According to PBEsol, ordered Mg0.125Zn0.875S0.75Se0.25 (P3m1) (ε_biax = +3% in the (0001) plane, all other strains zero) has a harmonic mean of the directional hole effective masses of 0.393 mₑ, a ΔE vs. the undeformed cell of 17.64 meV atom⁻¹ and an avg. in-plane stress (+ = tension) of 4.492 GPa.
At the MS2 level, MnPd5Ni6 (P4/mmm) shows a net spin moment of 0.88 Bohr magnetons per atom.
According to PBE+D3(BJ), ordered MoSe1.5Te0.5 (P3m1) (ε_biax = -2.25% in the (0001) plane, all other strains zero) has a ΔE vs. the undeformed cell of 14.96 meV atom⁻¹ and an avg. in-plane stress (+ = tension) of -5.229 GPa.
According to rVV10, CrTi2HfN4 (Pmmm) (+2% biaxial strain in the (001) plane) has a net spin moment of 0.22 Bohr magnetons per atom.
According to MACE-MPA-0 (machine-learned potential), AgCuAl (Imm2) (remark: doubtful) has an elastic tensor component C44 of 63.03 GPa, a polycrystalline Poisson's ratio ν (Hill average) of 0.394, a polycrystalline longitudinal sound velocity of 4.151 km/s, a speed of sound (shear waves, polycrystal) of 1.738 km/s and a Debye temperature from elastic constants of 238.7 K.
At the PBE0@PBE level, ordered W0.75Mo0.25Te2 (P-6m2) shows a theoretical band gap of 1.79 eV.
At the PET-OMAD-S (machine-learned potential) level, Al2BP3 (C2221) (C2221 configuration) shows a formation energy per atom of -0.39 eV atom⁻¹.
According to PBEsol, ordered Ga0.25In0.25Al0.5N (P4/mmm) (pressurized to 2 GPa) has an average electron effective mass of 0.27 mₑ.
According to LDA, Zr3CN (R3c) has a DOS within ~0.2 eV of E_F of 0.781 states/eV per atom.
At the PBE level, LuNbO2Se2 (P-4m2) (remark: doubtful) shows a DOS within ~0.2 eV of E_F of 0.304 states/eV per atom.
According to r²SCAN, Y2Ti2O5Te2 (I4/mmm) (pressurized to 4 GPa) has an average volume per atom of 17.1 Å³/atom.
According to r²SCAN, K3Ca2VO6 (Fddd) has a maximum atom-resolved spin moment of 0.000 μB.
According to PBEsol, ordered In0.5Ga0.5N (P-4m2) (uniaxial ε_[110] = +3%, ε_⊥ = 0) (remark: doubtful: the gap is so narrow that the bands may be crossed or inverted) has a theoretical band gap of 0.13 eV. Experiment gives In0.5Ga0.5N (alloy, wurtzite, P63mc) a band gap of 1.75 eV (film, 295 K, optical absorption).
At the r²SCAN level, Mg2TiSiO6 (R3) shows a length of lattice vector a of 4.916 angstrom, a lattice constant c of 13.55 angstrom, a mass density of 3.876 g/cc and an average nearest-neighbor distance of 1.854 angstrom.
At the PBE level, rhombohedral LaAlO3 (R-3c) shows a length of lattice vector a of 5.411 angstrom, a lattice constant c of 13.19 angstrom, a mass density of 6.373 g/cc and an average nearest-neighbor distance of 2.036 angstrom. Experimentally, LaAlO3 (R-3c) has a = 5.366, c = 13.109 Å (rhombohedral perovskite, single crystal, 300 K, hexagonal setting, single-crystal XRD) and a density of 6.532 g/cm³ (perovskite, from unit-cell volume).
According to PBE, Li2SrTa2Te7 (I4/mmm) has a formation energy per atom of -0.46 eV atom⁻¹.
According to MACE-MPA-0 (machine-learned potential), Pb2CaTa3O9 (P4/mmm) (remark: without LO-TO splitting) has an ω_max(Γ) of 639 cm^-1.
According to PBEsol, NaAlPb (P4/nmm) has an average volume per atom of 26.0 Å³/atom.
At the HSE06 level, Sr2HfSnO6 (Fm-3m) (at the lattice parameters of Sr2HfGeO6) shows a theoretical band gap of 6.90 eV.
At the PBE level, Cd3SeTe2 (P3m1) (+0.5% uniaxial strain along [1-100]) shows a length of lattice vector a of 4.599 angstrom, a lattice constant c of 11.21 angstrom, a mass density of 5.450 g/cc, an average nearest-neighbor distance of 2.774 angstrom, a shortest Te–X distance (X in the first shell) of 2.839 angstrom and a largest Te–ligand distance in the first coordination shell of 2.866 angstrom.
At the PBEsol level, TiTaN2 (P-6m2) (at 4 GPa) shows a DOS within ~0.2 eV of E_F of 0.432 states/eV per atom and an average Fermi velocity of 3.937 10⁵ m/s.
At the SCAN level, YHf2Ta (Pmm2) shows a DOS within ~0.2 eV of E_F of 0.882 states/eV per atom.
At the PET-MAD-S 1.6 (machine-learned potential) level, ordered Ta0.25Nb0.75As0.5P0.5 (Pmm2) shows a shear modulus (VRH average) of 96.15 GPa, a Hill Young's modulus E_H of 241.0 GPa, a polycrystalline Poisson's ratio ν (Hill average) of 0.253, a polycrystalline longitudinal sound velocity of 5.909 km/s, a speed of sound (shear waves, polycrystal) of 3.397 km/s and a Debye temperature from elastic constants of 439.2 K.
At the MACE-MPA-0 (machine-learned potential) level, Ta2O5 (Cmmm) (input structure: Cmmm, No. 65) shows an average volume per atom of 14.2 Å³/atom. Experiment gives Ta2O5 (Pmmm) a volume of 12.73 Å³/atom (diffraction).